Computed values

CsCl-type PdIn, +3% (111) biaxial strain by HSE06 → volume per atom 18.2 Å3/atom
AuGe4 (Ccce), -1.2% biaxial strain in the (010) plane by mBEEF → volume per atom 18.7 Å3/atom
LaCoH5 (Immm), at 6 GPa by PET-OMat-S (machine-learned potential) → volume per atom 8.3 Å3/atom
tetragonal yttrium orthoniobate by SevenNet-l3i5 (machine-learned potential) → volume per atom 12.9 Å3/atom; vs measured: YNbO4 (C2/c): volume 12.36 Å³/atom (diffraction)
Ta3Y2S6 (#155) by PBEsol → volume per atom 18.3 Å3/atom
Rn (Fm-3m) by r²SCAN+D3(BJ) → volume per atom 66.2 Å3/atom
Nb3Se4 (#176) by PBEsol → volume per atom 21.2 Å3/atom; vs measured: volume 21.48 Å³/atom (diffraction)
Al6N2P3As (#156), pressure: 8 GPa by r2SCAN → volume per atom 16.0 Å3/atom